Simulation summary

triclinic CaTe<sub>2</sub>O<sub>2</sub>F<sub>10</sub> (P-1) | r²SCAN+rVV10 | mean atomic volume 14.3 Å³ per atom
Pd3As (I-4) | B3LYP | mean atomic volume 16.1 Å³ per atom
Y2SiPoO4 (Pbcm) | r2SCAN meta-GGA | mean atomic volume 15.1 Å³ per atom
Zn<sub>2</sub>SiO<sub>4</sub> phase III | r2SCAN meta-GGA | mean atomic volume 12.4 Å³ per atom; vs observed: Zn2SiO4 (R-3): volume = 12.52 Å³/atom (diffraction)